Computed values

crystal; symmetry; system; theory; remark; result; experiment
WMo3S8 (tungsten molybdenum sulfide); P-6m2; -; TPSS; -; calculated direct gap Eg,dir 1.387 eV; -
SnGe7S8; Cm; on the lattice of SnGe7Se8; PBE0@PBE; -; calculated electronic band gap 2.72 eV; -
NbTaCSi; R3m; -; DFT (LDA); -; "density of electronic states g(E) within roughly 0.2 eV on either side of the Fermi level 0.674 states/eV per atom; mean carrier speed at the Fermi energy 4.956 10⁵ m/s"; -
Sc2Ge2Te5; P-3m1; -; DFT (LDA); -; formation energy per atom -0.71 eV/atom; -
W2Re2SeTe7; Pm; -; rev-vdW-DF2; -; density of electronic states g(E) within roughly 0.4 eV on either side of the Fermi level 0.407 states/eV per atom; -
PtAgCu4 intermetallic; Pm; -0.5% biaxial strain in the (001) plane; DFT-PBEsol; -; cell volume per atom 12.8 Å^3/atom; -
ThAl2 intermetallic; P6/mmm; -; LDA+SOC; -; "density of electronic states g(E) within roughly 0.2 eV on either side of the Fermi level 0.216 states/eV per atom; mean carrier speed at the Fermi energy 4.037 10⁵ m/s; arithmetic mean of the Voigt and Reuss shear moduli 64.02 GPa; polycrystalline Young's modulus (Hill) 156.9 GPa; c11 198.4 GPa; c12 52.54 GPa"; -
Zr3GeO8; P-43m; -; DFT-PBEsol; without LO-TO splitting; highest-frequency Γ mode without LO–TO splitting 726 1/cm; -
IrCS4; P21/c; -0.75% uniaxial strain along [100]; DFT-PBEsol; -; "a-axis length 6.885 angstrom; b-axis length 5.673 angstrom; unit-cell parameter c 5.712 angstrom; density ρ 5.274 g/cm3; average nearest-neighbour interatomic distance 1.896 angstrom; minimum first-shell distance around C 1.572 angstrom"; -
B2 CoFe; -; -; DFT-PBE; -; "largest atomic spin magnetic moment 2.780 μ_B; νH 0.292; speed of sound (longitudinal, polycrystalline) 6.128 km/s; polycrystalline shear wave velocity 3.319 km/s; θD from elastic constants 488.9 K"; ordered moment 3 μB (B2, for Fe, ordered alloy, approximate value, polarised neutron diffraction)
InGaSe3; C2/m; -; DFT-PBEsol; -; hole effective mass (harmonic mean over directions) 0.538 m_0; -
TlV3O2F6; P21/c; -; PBE+U; -; "a-axis length 5.845 angstrom; b-axis length 5.177 angstrom; unit-cell parameter c 10.83 angstrom; conventional unit-cell parameter β 98.80 degrees"; -
GaAlSb2 (gallium aluminum antimonide); P-4m2; -; MACE-MPA-0 (machine-learned potential); -; cell volume per atom 29.8 Å^3/atom; -
HfGeO4 (hafnium germanate); P-4m2; -; DFT-PBE; -; cell volume per atom 10.9 Å^3/atom; HfGeO4 (I41/a): volume 10.34 Å³/atom (diffraction)
Au2CuSn intermetallic; P-6m2; -; rSCAN; -; "density of electronic states g(E) within roughly 0.2 eV on either side of the Fermi level 0.332 states/eV per atom; mean carrier speed at the Fermi energy 9.850 10⁵ m/s"; -
LiZnSb (lithium zinc antimonide); P4/nmm; +1.5% biaxial strain in the (100) plane; LAK; -; calculated electronic band gap 0.00 eV; -